First-principles data

With DFT (r2SCAN), we obtain for RhPt3 (I4/mmm) a largest local moment of 1.02 μ_B, a magnetization of 0.41 T, an absolute DOS spin polarization at E_F of 6 % and an energy by which FM order is favored over the best competing order of 54 meV per magnetic atom. Experiment gives Bi2MnSe4 (C2/m) an ordered moment of 3.45 μB (single crystal, for Mn, 4.2 K, single-crystal neutron diffraction). With r2SCAN+rVV10, we obtain for Bi2MnSe4 (C2/m) a largest local moment of 4.38 μ_B, a magnetization of 0.00 T and an energy by which FM order is favored over the best competing order of -14 meV per magnetic atom. Calculations on Mn4Fe3Al (P4/mmm) with DFT (r2SCAN) yield a largest local moment of 3.39 μ_B, a magnetization of 0.25 T and an absolute DOS spin polarization at E_F of 2 %. Calculations on the iron vanadium sulfide FeV₂S₄ (C2/m) with DFT (r2SCAN) yield a largest local moment of 3.34 μ_B, a magnetization of 0.00 T, an absolute DOS spin polarization at E_F of 100 % and an energy by which FM order is favored over the best competing order of -53 meV per magnetic atom.